Calculated properties

thenardite (Na2SO4) (Fddd, no. 70), +1.5% biaxial strain parallel to (001); DFT-PBEsol; theoretical direct band gap 4.979 eV
In2GaAlSe6 (P-6m2, no. 187); vdW-DF-C09; heat of formation -0.5 eV per atom
In4Se3 (Pnnm, no. 58), +3.6% (001) biaxial strain, out-of-plane dimension fixed; HSE03; theoretical band gap 0.4 eV [experiment: unstrained In4Se3 (Pnnm): band gap 0.65 eV]
GaP; PBE+D3(BJ); G_VRH 50.28 GPa; Young's modulus (Voigt–Reuss–Hill average) 126.2 GPa; single-crystal elastic constant C11 132.2 GPa; single-crystal elastic constant C12 62.94 GPa; single-crystal elastic constant C44 64.53 GPa [experiment: shear modulus 56.5 GPa, Young's modulus 140 GPa, C11 141.2 GPa (zincblende, single crystal, 300 K, n-type, 1-8e16 cm-3), C12 62.03 GPa (zinc blende, 300 K), C44 70.3 GPa (zincblende, 300 K)]
Ru5Pt (P-6m2, no. 187); MACE-MPA-0 (machine-learned potential); cell volume per atom 14 A^3/atom
anatase-type ZrO2 (I41/amd, no. 141), +1% [001] uniaxial strain; DFT-PBE; cell volume per atom 15 A^3/atom [experiment: unstrained ZrO2 (P21/c): volume 11.72 Å³/atom (diffraction)]
RuCo2NiSi8 (C2/m, no. 12), -1% biaxial strain parallel to (010); revPBE (remark: doubtful: the average over energy may be far from the value at the Fermi level itself, and can even change the other way); D(E) averaged from about 0.4 eV below to about 0.4 eV above E_F 0.387 states/eV per atom
SiO2 (Ama2, no. 40), +2% biaxial strain parallel to (100); non-SCC DFTB (tight binding); E_strain 2.619 meV/atom; average in-plane stress (tensile positive) 1.510 GPa
MnSe (I-4m2, no. 119); MACE-MPA-0+D3(BJ) (machine-learned potential) (remark: doubtful); bulk modulus K 38 GPa
SrMnBi2 (I-4m2, no. 119), +0.75% [110] uniaxial strain; DFT-PBEsol; unit cell dimension a 4.520 Å; unit cell dimension c 22.28 Å; calculated density 8.180 g/cm^3; average distance from each atom to its closest neighbor 3.046 Å; shortest bond length from Mn to its first coordination sphere 2.783 Å; distance from Mn to its farthest first-shell neighbor 2.783 Å
ordered Na0.25Cs0.75H (Pmmm, no. 47); DFT-PBE; theoretical direct band gap 1.674 eV
HfTiV2O8 (Imm2, no. 44), +0.8% biaxial strain parallel to (001); DFT-HSE06; maximum site-projected spin moment 0.789 μB
InGaO3 (Cm, no. 8), +1% [010] uniaxial strain; DFT-r2SCAN (remark: doubtful: it includes the strain energy of another functional's geometry); E_strain 1.207 meV/atom
rock salt NaF (Fm-3m, no. 225); GLLB-SC; theoretical band gap 12.5 eV [experiment: band gap 11.5 eV]
Pb3Cd2Se5 (C2/m), -1% biaxial strain in the (001) plane; DFT-r2SCAN; cell volume per atom 27 A^3/atom
MoV4P5 (R-3m), at 8 GPa; DFT-PBEsol; unit cell dimension a 3.321 Å; unit cell dimension c 41.28 Å; calculated density 5.742 g/cm^3; average distance from each atom to its closest neighbor 2.344 Å; average P-site bond length (6 nearest neighbors) 2.361 Å
Zr2VRu3Si3 (Amm2, no. 38), -1.5% [100] uniaxial strain; DFT-PBEsol; distance from Zr to its farthest first-shell neighbor 2.985 Å; average transverse strain 0.525 %
Rb2LiLuCl6 (R-3m, no. 166); r²SCAN+rVV10; electron band mass 0.89 mₑ
Ga2AlN3 (P3m1), +1.5% biaxial strain in the (0001) plane; PET-OMat-S+D3(BJ) (machine-learned potential); E_strain 6.608 meV/atom; average in-plane stress (tensile positive) 6.152 GPa
Mg2CdZn2O5 (R3m, no. 160), -3% [0001] uniaxial strain; DFT-HSE06; theoretical direct band gap 2.149 eV
ScAsSe2Te (R3m, no. 160); PBE+D3(BJ); lowest q = 0 optical phonon frequency ν_opt (minus sign if imaginary) 56.68 cm-1
CuO (P42/mmc, no. 131), -1.2% [001] uniaxial strain; DFT (LDA) (remark: without LO-TO splitting); ω_max(Γ) 583 cm-1 [experiment: unstrained CuO (monoclinic (tenorite), C2/c): highest zone-centre phonon 625 cm⁻¹ (powder, 300 K, Raman spectroscopy)]
Zr2PtNiSi2 (P21/m, no. 11); MACE-MPA-0 (machine-learned potential); G_VRH 90.41 GPa; Young's modulus (Voigt–Reuss–Hill average) 230.2 GPa
GeSi2 (Imma, no. 74), at p = 3 GPa; GW (G₀W₀@PBEsol); theoretical direct band gap 1.371 eV
rutile HfO2 (P42/mnm, no. 136); HSE06@PBE; theoretical band gap 5.8 eV [experiment: HfO2 (phase not stated): band gap 5.65 eV (300 K)]
NaYBi6 (P4/mmm, no. 123); revPBE (remark: doubtful: it relaxed to a cell whose proportions differ from the given one's by over 8%); heat of formation -0.3 eV per atom
InGaZnO4 (R3m, no. 160), -1.5% biaxial strain parallel to (0001); DFT-r2SCAN; E_strain 4.876 meV/atom; average in-plane stress (tensile positive) -4.657 GPa
cubic perovskite RbZnF3, +1.5% biaxial strain parallel to (111); DFT-PBE; electron band mass 0.42 mₑ
YMgBiSb (P4/nmm, no. 129); PET-OMat-S (machine-learned potential); cell volume per atom 27 A^3/atom
GeC (P63/mmc, no. 194), at p = 0.5 GPa; r²SCAN+D3(BJ); unit cell dimension a 3.209 Å; unit cell dimension c 7.136 Å; calculated density 4.417 g/cm^3; average distance from each atom to its closest neighbor 1.853 Å; shortest bond length from Ge to its first coordination sphere 1.853 Å; distance from Ge to its farthest first-shell neighbor 1.853 Å
Ni6AlSn6 (P6/mmm, no. 191); DFT-PBE; maximum site-projected spin moment 0.000 μB
Zn2NCl (P3m1, no. 156); PBE+rVV10L (remark: without LO-TO splitting); ω_max(Γ) 579 cm-1